{"formula": "BiSb5Te9", "sg": "P3m1", "xc": "HSE06+D3(BJ)", "calculated lowest direct band-gap energy E_dir [eV]": 0.473}
{"formula": "Zn₃Sn₂Se₂Te₃", "sg": "C2/m, monoclinic", "xc": "HISS", "remark": "doubtful: it relaxed to a cell whose proportions differ from the given one's by over 8%", "calculated lowest direct band-gap energy E_dir [eV]": 0.931}
{"formula": "SrGaSiH", "sg": "P3m1, trigonal", "case": "-2.4% (101̄0) biaxial strain", "xc": "GW (G₀W₀@HSE06)", "calculated lowest direct band-gap energy E_dir [eV]": 1.740}
{"formula": "Ba₃ZrTi₂O₉", "sg": "Pmm2, orthorhombic", "case": "P = 6 GPa", "xc": "PBEsol", "calculated lowest direct band-gap energy E_dir [eV]": 2.439}
{"formula": "Mg2GaAl3O8", "sg": "R3m", "xc": "GW (G₀W₀@r2SCAN)", "calculated lowest direct band-gap energy E_dir [eV]": 6.615}
{"formula": "ilmenite ZnSnO₃", "case": "P = 10 GPa", "xc": "QSGW", "calculated lowest direct band-gap energy E_dir [eV]": 5.029, "lab value": "ZnSnO3 (R-3) at ambient pressure: optical gap 3.7 eV (at an unstated temperature, by optical absorption)"}
{"formula": "CH₆F₆N₃As", "sg": "R3̄m, rhombohedral", "case": "P = 6 GPa", "xc": "HSE06+D3(BJ)", "calculated lowest direct band-gap energy E_dir [eV]": 5.229}
{"formula": "C₄H₅BrClN₃", "sg": "P1̄, triclinic", "case": "P = 0.5 GPa", "xc": "HISS", "calculated lowest direct band-gap energy E_dir [eV]": 3.770}
{"formula": "Cd₆S₅Te", "sg": "R3, rhombohedral", "case": "P = 4.5 GPa", "xc": "LDA", "calculated lowest direct band-gap energy E_dir [eV]": 1.020}
{"formula": "B₇N₄P₃", "sg": "I4̄m2, tetragonal", "case": "+3% uniaxial strain parallel to [100]", "xc": "HSE06", "calculated lowest direct band-gap energy E_dir [eV]": 1.389, "ΔE vs. the undeformed cell [meV atom⁻¹]": 11.72, "σ (uniaxial, tension positive) [GPa]": 15.44}
{"formula": "KLi₂Ag₃O₆", "sg": "C2/m, monoclinic", "xc": "HSE06", "calculated lowest direct band-gap energy E_dir [eV]": 2.066}
{"formula": "SnGe₃Te₄", "sg": "R3̄m, rhombohedral", "xc": "r2SCAN", "remark": "doubtful: the gap is so narrow that the bands may be crossed or inverted", "calculated lowest direct band-gap energy E_dir [eV]": 0.110}
{"formula": "C3S8", "sg": "P-1", "xc": "HSE06+D3", "calculated lowest direct band-gap energy E_dir [eV]": 2.775, "mh* (harmonic average over directions) [m0]": 1.860}
{"formula": "Al₂Se₃", "sg": "Pna2₁, orthorhombic", "case": "+0.8% uniaxial strain parallel to [100]", "xc": "PBEsol", "calculated lowest direct band-gap energy E_dir [eV]": 0.953, "lab value": "unstrained Al2Se3 (wurtzite, P63mc): band gap 3.1 eV (298 K)"}
{"formula": "SiBr₄", "sg": "I4̄3m, cubic", "xc": "HSE06+D3", "calculated lowest direct band-gap energy E_dir [eV]": 5.596, "median photon energy hν for optical transitions [eV]": 10.37}
{"formula": "cubic SrTiO₃", "sg": "Pm3̄m, cubic", "case": "-2.4% (111) biaxial strain", "xc": "DD-r2SCANH", "calculated lowest direct band-gap energy E_dir [eV]": 4.076, "lab value": "unstrained SrTiO3 (cubic perovskite, Pm-3m): smallest direct gap 3.77 eV (single crystal, 300 K, spectroscopic ellipsometry)"}
{"formula": "C₄H₁₂F₄O₂Se₂Sn₂", "sg": "P1̄, triclinic", "xc": "ωB97X", "calculated lowest direct band-gap energy E_dir [eV]": 9.637}
{"formula": "MgBeZn4S6", "sg": "Cm", "case": "-1% uniaxial strain along [100]", "xc": "r2SCAN", "calculated lowest direct band-gap energy E_dir [eV]": 3.290}
{"formula": "NaH₆PO₆", "sg": "P2₁2₁2₁, orthorhombic", "xc": "HSE06", "calculated lowest direct band-gap energy E_dir [eV]": 7.238}
{"formula": "SnZn₂SeS₂", "sg": "C2/m, monoclinic", "xc": "r2SCAN", "calculated lowest direct band-gap energy E_dir [eV]": 0.422}
{"formula": "C₂H₁₈CdN₂O₁₂S₂", "sg": "P1̄, triclinic", "case": "P = 1 GPa", "xc": "GW (G₀W₀@r2SCAN)", "calculated lowest direct band-gap energy E_dir [eV]": 8.229}
{"formula": "Li₃PS₄", "sg": "I4̄2m, tetragonal", "xc": "HSE06", "calculated lowest direct band-gap energy E_dir [eV]": 4.094}
{"formula": "Pb2ZrTiO6", "sg": "Pmm2", "case": "+0.75% biaxial strain in the (001) plane", "xc": "PBE0", "calculated lowest direct band-gap energy E_dir [eV]": 4.345}
{"formula": "C₁₂H₆Se₆", "sg": "C2/c, monoclinic", "case": "P = 4 GPa", "xc": "RS-DDH", "calculated lowest direct band-gap energy E_dir [eV]": 1.686}
{"formula": "γ-GaSe", "sg": "R3m, rhombohedral", "case": "+1.6% uniaxial strain parallel to [11̄00]", "xc": "DD-r2SCANH", "calculated lowest direct band-gap energy E_dir [eV]": 1.942, "lab value": "unstrained GaSe (R3m): band gap 2.0 eV"}
{"formula": "Ta4Os2NiPdSn4", "sg": "I-4", "case": "+1.5% biaxial strain in the (001) plane", "xc": "HSE06", "calculated lowest direct band-gap energy E_dir [eV]": 1.251, "ΔE vs. the undeformed cell [meV atom⁻¹]": 7.578, "average in-plane normal stress (+ tensile, − compressive) [GPa]": 4.152}
{"formula": "C₆H₂B₂Cl₂O₄", "sg": "P1̄, triclinic", "case": "P = 2 GPa", "xc": "mTASK", "calculated lowest direct band-gap energy E_dir [eV]": 4.534}
{"formula": "InAl₂As₂Sb", "sg": "Cm, monoclinic", "case": "in the unit cell of InAl₂P₂Sb", "xc": "HSE06", "calculated lowest direct band-gap energy E_dir [eV]": 1.813, "mh* (harmonic average over directions) [m0]": 0.216}
{"formula": "stibivanite (Sb2VO5)", "sg": "C2/c", "case": "spins alternating (001) planes", "xc": "HSE06", "calculated lowest direct band-gap energy E_dir [eV]": 3.612, "maximum local spin moment [μB]": 1.029}
{"formula": "Zr₂HfS₂Se₄", "sg": "P3m1, trigonal", "case": "+1.5% equibiaxial strain in (0001), other strain components zero", "xc": "PBEsol0", "calculated lowest direct band-gap energy E_dir [eV]": 2.435, "median photon energy hν for optical transitions [eV]": 5.601}
{"formula": "SnHg₃Se₄", "sg": "I4̄2m, tetragonal", "case": "-1% uniaxial strain parallel to [100]", "xc": "HSE06", "calculated lowest direct band-gap energy E_dir [eV]": 1.619, "ΔE vs. the undeformed cell [meV atom⁻¹]": 0.174, "σ (uniaxial, tension positive) [GPa]": -0.175}
{"formula": "C₇H₃ClN₂O₂", "sg": "P1̄, triclinic", "case": "P = 1.5 GPa", "xc": "DSH", "calculated lowest direct band-gap energy E_dir [eV]": 5.253}